According to HSE06, VSn2 in I4/mcm, #140 (remark: doubtful: it includes the strain energy of another functional's geometry) has an enthalpy of formation of -0.1 eV/atom. According to r2SCAN, I substituting for S in PtS in P42/m (1 in 16) has a substitutional energy of 2.4 eV. At the r2SCAN+SOC level, the (0 1 0) face of Au2Ag7Ga2 in C2/m, #12 (4.0-Å-thick slab) (remark: doubtful) shows a work function of 4.3 eV. According to HSE06, I substituting for Se (next to 1 Mn and 3 Sb) in MnSb4Se7 in C2/m (1 in 21) (remark: not the ground state) has a net spin magnetisation per cell of 14 μB and a largest local magnetic moment (spin contribution) of 4.482 μB. According to LDA, NbPtGe in Pnma, #62 has a volume per atom of 16 Å³/atom. According to r2SCAN+D3(BJ), CrVO4-type PVO4 (remark: not the ground state) has a largest local magnetic moment (spin contribution) of 1.644 μB. When it is measured, the ordered moment is 0.8 μB (for V, 2 K, neutron powder diffraction). At the LAK level, the (1 0 0) face of lithium carbodiimide in I4/mmm, #139 (7.3-Å-thick slab) shows an IP of 5.1 eV. According to mBEEF, magnesium silicide in P4/nmm, #129 (remark: doubtful: it includes the strain energy of another functional's geometry) has an enthalpy of formation of -0.1 eV/atom. When Mg2Si (cubic, Fm-3m) is measured, the formation enthalpy is -63.59 kJ/mol. At the PET-OMAD-S (machine-learned potential) level, Au replacing Pt in YPtCuGa2 in P4/nmm, #129 (substituted fraction x = 1/6) (remark: doubtful: it relaxed to a cell whose proportions differ from the given one's by over 8%) shows a substitutional energy of 0.8 eV. At the HSE06 level, ordered V3Sn0.5Ge0.5 in Pm-3, #200 shows a mean density of states in a window of roughly ±0.4 eV centred on EF of 0.937 states/eV per atom. At the HSE06 level, Hf2SiGeO8 in I-4m2 shows a bulk modulus B0 of 233 GPa. According to r2SCAN+D3(BJ), an isolated sheet of thiodithiazyl dichloride in P21, #4 (3-layer) (remark: doubtful) has an electron affinity of 4.6 eV.